Calculated properties

When unstrained CdTe (F-43m) is measured, the band gap is 1.44 eV. PBEsol gives CdTe in P4₂/mnm, No. 136 (+3.38% shear deformation between [001] and [110]) a calculated minimum vertical band gap of 0.766 eV. r2SCAN gives MnO₈Zn₆ in Fm3̄m, No. 225 a directional harmonic mean hole mass ⟨1/m_h*⟩⁻¹ of 0.868 m_0 and a largest on-site spin moment of 2.888 Bohr magnetons. optPBE-vdW gives CuO₃Ru in R3̄, No. 148 a DOS within ~0.2 eV of E_F of 0.843 states/eV per atom. MS1 gives TiV2NiSi2 in R-3m (-4.5% biaxial strain in the (0001) plane) (remark: doubtful: the average over energy may be far from the value at the Fermi level itself, and can even change the other way) a DOS within ~0.2 eV of E_F of 0.740 states/eV per atom. As measured, unstrained MnS2 (Pa-3) has a volume of 18.76 Å³/atom (diffraction). optPBE-vdW gives MnS₂ in P6₃mc, No. 186 (under biaxial strain of -3.6% in the (0001) plane) a V/N of 18.1 Å3/atom. PBEsol gives FeMnPtAu5 in Pmm2 (remark: without LO-TO splitting) a highest-frequency Γ mode without LO–TO splitting of 201 cm^-1. r2SCAN gives AsGaO₄ in P2₁/c, No. 14 (with the lattice vectors of ScAsO₄) a m_e* of 0.18 m_0. WC predicts that CaGeTe₂ in Fd3̄m, No. 227 has a median of the energy distribution of optical transitions of 3.103 eV. PBEsol predicts that RhCo3Ag3Pt in P-4m2 has a DOS within ~0.2 eV of E_F of 1.155 states/eV per atom, a spin polarization around the Fermi energy of -66.30 % and a largest on-site spin moment of 1.927 Bohr magnetons. PBEsol predicts that CuHfLiScSn₄ in Pmm2, No. 25 has an enthalpy of formation of -0.39 eV/atom. Measurements on Sb (R-3m) find a bulk modulus of 39.7 GPa. r2SCAN+D3(BJ) predicts that Sb in C2/m, No. 12 has a bulk elastic modulus of 38 GPa. CAM-B3LYP gives Ca₂O₆PdZr in Fm3̄m, No. 225 (with the lattice vectors of Ba₂ZrPdO₆) a calculated minimum vertical band gap of 5.972 eV. r2SCAN predicts that A15 Mo3Si in Pm-3n (+3% biaxial strain in the (001) plane, other dimensions held) has a reflectance at 589 nm of 59.50 %, a refractive index at 589 nm of 4.445, an absorption index k at 589 nm of 3.775, a refractive index at 193 nm of 1.734 and an absorption index k at 193 nm of 2.765. rev-vdW-DF2 predicts that ordered Sn₀.₅Ge₀.₅Se in Pmn2₁, No. 31 has an energy per atom referenced to the P21/c atomic arrangement of 3.754 meV per atom. WC gives BaFLuTe₂ in P4/mmm, No. 123 an enthalpy of formation of -2.26 eV/atom. PET-OMat-S (machine-learned potential) predicts that Al₄Co₅Ta in P4/mmm, No. 123 has a lowest Γ-point phonon frequency excluding acoustic modes (imaginary reported as negative) of 79.60 cm^-1. HSEsol gives WTeO6 in P-3 a median of the energy distribution of optical transitions of 6.275 eV. SCAN predicts that PdPtSi in P4/nmm has a DOS within ~0.2 eV of E_F of 0.271 states/eV per atom. vdW-DF-C09 predicts that CrKLiO₄ in I4̄, No. 82 (under biaxial strain of +2% in the (001) plane) (remark: doubtful) has a directional harmonic mean hole mass ⟨1/m_h*⟩⁻¹ of 6.383 m_0. PET-OMAD-S+D3(BJ) (machine-learned potential) gives GaN₃Sc₂ in Cmcm, No. 63 (under biaxial strain of -3% in the (100) plane) an E_strain of 17.78 meV per atom and an average of the two in-plane principal stresses (tension taken as positive) of -7.729 GPa. HSE06 gives GdAu2Mg in Fm-3m (on the lattice of GdAu2Li) a DOS within ~0.2 eV of E_F of 0.530 states/eV per atom, a spin polarization around the Fermi energy of -1.41 %, a C11 of 115.7 GPa, a C12 of 79.51 GPa, a C44 of -0.70 GPa and a largest on-site spin moment of 7.174 Bohr magnetons. PET-OMat-S (machine-learned potential) gives CoNi2Li in P4/mmm (remark: without LO-TO splitting) a highest-frequency Γ mode without LO–TO splitting of 399 cm^-1. mBEEF predicts that Hg₂PbSTe₂ in Imm2, No. 44 has a calculated band gap E_g of 0.68 eV. r2SCAN predicts that Co6BSnPb in P4/nmm (remark: doubtful: it includes the strain energy of another functional's geometry) has an energy per atom referenced to the F4̄3m atomic arrangement of -2.094 meV per atom.